Computed values

tetragonal strontium cobalt ruthenium germanide SrCoRuGe$_{2}$(100) surface in #119, 4.1 Å slab by HSE06 hybrid DFT => net magnetic moment 0.42 μB per atom
MoVC2, (10-10) film, about 10 Å thick, with Si for the outermost C by DFT (PBEsol) => mean distance to the nearest neighbour 2.108 Å, height between the outermost atoms 10.32 Å, distance from a replaced site to the nearest atom of the rest of the film 2.515 Å
tetragonal strontium nickel phosphide SrNi$_{2}$P$_{2}$(100) surface in #139, 7.8 Å slab by HISS (remark: doubtful: it includes the strain energy of another functional's geometry) => surface energy 0.86 J/m²
cubic cesium thorium chloride Cs$_{2}$ThCl$_{6}$(111) surface in #225, 6.2 Å slab by MACE-MPA-0 (machine-learned potential) => surface energy 0.05 J/m²
Ti5N2 in P-1, neutral Ti vacancy (site 2 of 3), 28-atom cell by DFT-LDA => density of states within about 0.4 eV of the Fermi level 0.800 states/eV per atom
tetragonal Ir-Ni compound Ir$_{3}$Ni in #123 by vdW-DF-cx => density of states within about 0.2 eV of the Fermi level 1.121 states/eV per atom, mean Fermi velocity 4.029 10⁵ m/s
monoclinic Pd-Cu-In compound Pd$_{4}$Cu$_{3}$In$_{2}$(001) surface in #12, 15.9 Å slab by DFT (PBEsol) => density of states within about 0.2 eV of the Fermi level 0.339 states/eV per atom
rhombohedral Ag$_{3}$AsO$_{4}$ in #161, P substituting for O (PO) (1-fold site), 1 in every 16 substituted by HSE06 hybrid DFT (remark: doubtful: a missing or small moment may come from starting with too little spin, or none) => theoretical widest gap near the Fermi level 1.239 eV, theoretical gap between filled and empty levels 0.000 eV [experimental value: undoped Ag3AsO4 (P-43n): band gap 1.55 eV (powder, diffuse reflectance)]
triclinic Mo$_{2}$V$_{2}$S$_{7}$Se in #1, Ta substituting for Mo (Ta$_{Mo}$) (next to 5 S and 1 Se), 1 in every 4 substituted by GAM => density of states within about 0.4 eV of the Fermi level 0.556 states/eV per atom, spin polarisation near the Fermi level -7.90 %, net spin moment of the cell 2.106 μB, largest spin moment on one atom 0.625 μB
cubic titanium iridium silicide Ti$_{4}$Ir$_{7}$Si$_{6}$ in #229, Mg substituting for Ti (MgTi), 1 in every 8 substituted by HSE06 hybrid DFT => substitution energy 0.16 eV
cubic Cr-Fe-Al-Ga compound Cr$_{4}$Fe$_{8}$AlGa$_{3}$ in #215 by MACE-MPA-0 (machine-learned potential) => formation energy 0.00 eV per atom
Hf$_{3}$Pd$_{2}$NiGaAl$_{2}$, (010)-oriented film, film thickness ca. 12 Å, Miller–Bravais indices {10-10} in the hexagonal parent, Au substitution at the outermost Pd positions by optB88-vdW => theoretical band gap 0.00 eV
hexagonal Ca-Pb compound Ca$_{5}$Pb$_{3}$ in #193, Ag substituting for Pb (AgPb), 1 in every 12 substituted by r²SCAN+SOC (remark: doubtful: it includes the strain energy of another functional's geometry) => substitution energy 1.23 eV
tetragonal Fe-Co-Pt-Ni compound FeCoPtNi(100) surface in #119, 7.3 Å slab by MS-B86bl => work function 4.51 eV
orthorhombic Sc$_{3}$Ni$_{3}$Li$_{2}$ZnAl$_{3}$ in #44 by r2SCAN meta-GGA => formation energy -0.48 eV per atom
tetragonal La-Pd-Cu-Al compound La$_{2}$Pd$_{3}$CuAl$_{4}$ in #115, Li substituting for Cu (LiCu), 1 in every 4 substituted by DFT (PBEsol) => density of states within about 0.4 eV of the Fermi level 0.709 states/eV per atom
CaAg3Ga3 in P21/m, (010) surface, 8.7 Å film by HSE12s (remark: doubtful) => density of states within about 0.2 eV of the Fermi level 0.358 states/eV per atom
Ca-Mg-Al compound Ca$_{3}$Mg$_{2}$Al$_{7}$, (100)-oriented film, ≈14-Å-thick layer with the outermost Al substituted by Ga, indices in the ordered crystal's lattice basis by DFT-LDA (remark: doubtful: a label or description may not fit the structure that was computed) => density of states within about 0.2 eV of the Fermi level 0.447 states/eV per atom
Ti6C5O in C2/m by r2SCAN meta-GGA => density of states within about 0.4 eV of the Fermi level 0.262 states/eV per atom
Ta2CN in P-6m2, (11-20) surface, 7.4 Å film by r²SCAN+SOC => work function 4.51 eV
cubic W-Ir compound WIr$_{7}$ in #225, neutral Ir-on-W antisite defect (IrW), 32-site supercell by OFR2 => density of states within about 0.4 eV of the Fermi level 0.831 states/eV per atom
monoclinic Ga$_{8}$TeSe$_{3}$S$_{4}$ in #6, Br substituting for S (BrS) (site 1 of 4), 1 in every 8 substituted by HSE06+D3(BJ) (remark: doubtful: it includes the strain energy of another functional's geometry) => substitution energy 1.38 eV
Mg4ZnGa in P4/mmm by r²SCAN+rVV10 => density of states within about 0.2 eV of the Fermi level 0.359 states/eV per atom
MgAg2GeO4 in I-4, (100) surface, 12.5 Å film by DFT (PBEsol) => ionization potential 6.05 eV
orthorhombic Y-Pd-Cu-Al compound Y$_{2}$PdCuAl$_{4}$(010) surface in #38, 10.6 Å slab by HSE06 hybrid DFT => work function 4.03 eV
triclinic Ag-Cu compound Ag$_{7}$Cu in #2, neutral Cu-on-Ag antisite defect (CuAg) (site 1 of 4), 24-site supercell by DFT-LDA (remark: doubtful: the k-mesh, or the interpolation on it, may be too coarse) => density of states within about 0.4 eV of the Fermi level 0.252 states/eV per atom
monoclinic calcium zinc oxide Ca$_{5}$ZnO$_{6}$ in #12, Hg substituting for Zn (HgZn), 1 in every 4 substituted by SOGGA (remark: doubtful: it includes the strain energy of another functional's geometry) => substitution energy 1.60 eV
monoclinic titanium vanadium chromium nitride Ti$_{4}$VCrN$_{6}$ in #12, neutral Ti monovacancy (v$_{Ti}$) (site 2 of 2), 24-site supercell by HSE06 hybrid DFT => density of states within about 0.4 eV of the Fermi level 0.198 states/eV per atom, spin polarisation near the Fermi level -10.65 %, net spin moment of the cell 8.49 μB, largest spin moment on one atom 2.558 μB
Cd4ZnSTe4 in R3m, (11-20) surface, 8.9 Å film by HSE06 hybrid DFT => theoretical smallest direct gap 2.236 eV
tetragonal Hf-Co-Cu compound Hf$_{3}$Co$_{2}$Cu in #123 by DFT (PBEsol) => bulk modulus 165 GPa
triclinic BaV$_{2}$P$_{4}$O$_{14}$ in #2, Cl substituting for O (Cl$_{O}$) (site 5 of 7), 1 in every 28 substituted by r2SCAN meta-GGA => substitution energy 3.59 eV
trigonal hafnium cobalt nickel silicide Hf$_{3}$Co$_{2}$NiSi$_{3}$ in #156, neutral Si self-interstitial (Si$_{i}$), 36-site supercell by r2SCAN meta-GGA => largest shift of a host atom 3.199 Å